formula  symmetry  system  experiment  method  remark  result
InRhZn₂  I4̄m2, tetragonal  -  -  SCAN  -  average volume per atom 15.1 Å3/atom
FeTe  P63/mmc  on the lattice of PdTe  -  PBEsol+SOC  -  magnetization M 1.24 μB per atom
AgPbSb  F4̄3m, cubic  -  -  LDA  -  average volume per atom 25.8 Å3/atom
MgCd3S2Se2  R3m  +2% biaxial strain in the (0001) plane  -  HSE06  -  minimum optical phonon frequency ω_min at the Γ point (imaginary modes negative) 32.69 cm-1
GeSiW  P3₂12, trigonal  lattice fixed to that of TaSiGe  -  PET-OMat-S (machine-learned potential)  -  minimum optical phonon frequency ω_min at the Γ point (imaginary modes negative) 97.19 cm-1
NiTi₂W  P4/mmm, tetragonal  -  -  PET-OMat-S (machine-learned potential)  -  VRH shear modulus G 52.06 GPa; polycrystalline Young's modulus (Hill) 141.2 GPa; elastic stiffness constant C11 231.6 GPa; elastic stiffness constant C12 166.2 GPa; elastic stiffness constant C13 108.8 GPa; elastic stiffness constant C33 247.2 GPa
GaTi₅  Cmmm, orthorhombic  under uniaxial strain of +3% in the [001] direction  -  r2SCAN  -  minimum optical phonon frequency ω_min at the Γ point (imaginary modes negative) 162.8 cm-1
NaAg2InCl6  R3  -  -  WC  -  minimum optical phonon frequency ω_min at the Γ point (imaginary modes negative) 43.97 cm-1
As₃In₆P₂Sb  P4̄m2, tetragonal  -  -  PET-OMAD-S+D3(BJ) (machine-learned potential)  -  formation energy -0.10 eV atom⁻¹
scandium(III) sulfide  R3̄c, rhombohedral  -0.8% (112̄0) biaxial strain  -  r2SCAN  -  minimum optical phonon frequency ω_min at the Γ point (imaginary modes negative) 121.2 cm-1; ε∞ (isotropic average) 7.441; orientationally averaged refractive index in the long-wavelength limit 2.728
N₃TaVZr  P6̄, hexagonal  -  -  BEEF-vdW  -  formation energy -1.04 eV atom⁻¹
AgTlI4  I-4  at 3 GPa  -  r2SCAN  doubtful  static dielectric constant ε0 9.6
RuTa₃  Immm, orthorhombic  -  -  r2SCAN  -  λep 0.279; 300 K electron mean free path 12.23 nm
PdB  I4/mmm  -  -  r2SCAN  -  crystallographic density Dx 7.256 g/cm3; avg. NN distance rNN 1.918 Å; lattice parameter along the a axis 3.815 Å; cell parameter along the c axis 7.373 Å; average Pd-site bond length (4 nearest neighbors) 2.155 Å
AsCsK₂  Fm3̄m, cubic  lattice fixed to that of CsK₂Sb  -  HSE06  -  theoretical minimum direct band gap 0.958 eV
beta-MnNi  -  under uniaxial strain of +4.5% in the [001] direction  unstrained MnNi (Pm-3m): volume 13.23 Å³/atom (diffraction)  BLYP  -  average volume per atom 13.0 Å3/atom